First-principles data

Calculations on N2Sc2Ti (Immm, orthorhombic) with r2SCAN yield a dimensionless electron–phonon coupling λel-ph of 0.450 and an electronic MFP λe (T = 300 K) of 4.398 nm. Calculations on AgZn2Zr (F-43m, cubic) with r2SCAN yield a dimensionless electron–phonon coupling λel-ph of 0.503 and an electronic MFP λe (T = 300 K) of 5.336 nm. Calculations on Al3CuTi2 (Cmmm, orthorhombic) with r2SCAN yield a dimensionless electron–phonon coupling λel-ph of 0.192 and an electronic MFP λe (T = 300 K) of 10.35 nm. With r2SCAN, we obtain for NS3Sc4 (Cmmm, orthorhombic) (on the lattice of Sc4BS3) a dimensionless electron–phonon coupling λel-ph of 0.414 and an electronic MFP λe (T = 300 K) of 4.348 nm. With r2SCAN, we obtain for Cu3Ge (Pm-3m, cubic) a dimensionless electron–phonon coupling λel-ph of 0.330 and an electronic MFP λe (T = 300 K) of 13.02 nm. With r2SCAN, we obtain for CuAl (P2/m) a dimensionless electron–phonon coupling λel-ph of 0.285 and an electronic MFP λe (T = 300 K) of 15.87 nm. With PBEsol, we obtain for WNbCN (Pmma) a dimensionless electron–phonon coupling λel-ph of 0.266 and an electronic MFP λe (T = 300 K) of 11.26 nm. Calculations on TaNbTiN3 (Amm2) with r2SCAN yield a dimensionless electron–phonon coupling λel-ph of 0.383 and an electronic MFP λe (T = 300 K) of 4.210 nm. Experiment gives TaNbTiN3 (alloy, Fm-3m) an electron–phonon coupling constant of 0.61 (by McMillan's formula, McMillan formula from Tc and calorimetric Debye temperature).